When InAl3PBi3 (Pmm2) (on the lattice of InGa3PBi3) is calculated with DFT (r2SCAN) (remark: doubtful: the result may have an error that comes from the set-up or the analysis), the avg. 1NN shell distance (Al site) is 2.555 Å.

When Cr2TiTe2Se2 (Cm) is calculated with SOGGA11, the N(E) within ~0.2 eV of EF is 0.614 states/eV per atom, the degree of spin polarisation around EF is 37.14 % and the largest atomic spin magnetic moment is 3.093 Bohr magnetons.

We ran B1WC on Y2CF2 (P-3m1) and found that its calculated band gap is 2.01 eV.

When CaTi2O4 (Cmcm) is calculated with DFT (PBEsol), the volume per atom is 10.5 Å^3/atom. As measured, CaTi2O4 (Cmcm) has a volume of 10.87 Å³/atom (diffraction).

When Ni9ZnSn2 (P4/mmm) is calculated with MS1, the N(E) within ~0.4 eV of EF is 0.571 states/eV per atom, the degree of spin polarisation around EF is -40.24 % and the largest atomic spin magnetic moment is 0.582 Bohr magnetons.

We ran SG4 on Sn5C (Fmmm) (remark: doubtful: it includes the strain energy of another functional's geometry) and found that its enthalpy of formation is 0.69 eV/atom.

We ran DFT (r2SCAN) on Nb2PtAl3 (P63/mmc) and found that its volume per atom is 15.6 Å^3/atom.

We ran DFT (r2SCAN) on CoIn3 (P42/mnm) (+1.6% biaxial strain in the (100) plane, other dimensions held) and found that its average distance from each atom to its closest neighbor is 2.615 Å, its shortest In–neighbor distance in the first coordination shell is 2.592 Å and its d_max from In to its first coordination shell is 2.755 Å.

We ran r2SCAN-L on TaTi3Si2 (Fmm2) and found that its N(E) within ~0.2 eV of EF is 0.546 states/eV per atom.

We ran DFT (r2SCAN) on Ti5Co6Ni (Immm) (at 3 GPa) and found that its N(E) within ~0.4 eV of EF is 0.726 states/eV per atom.

When BaLiSeF (P4/nmm) is calculated with DFT (r2SCAN), the enthalpy of formation is -2.76 eV/atom.

When BaNbSbO6 (P312) is calculated with hybrid DFT (HSE06), the calculated direct band gap is 4.083 eV and the median energy of optical transitions is 10.04 eV.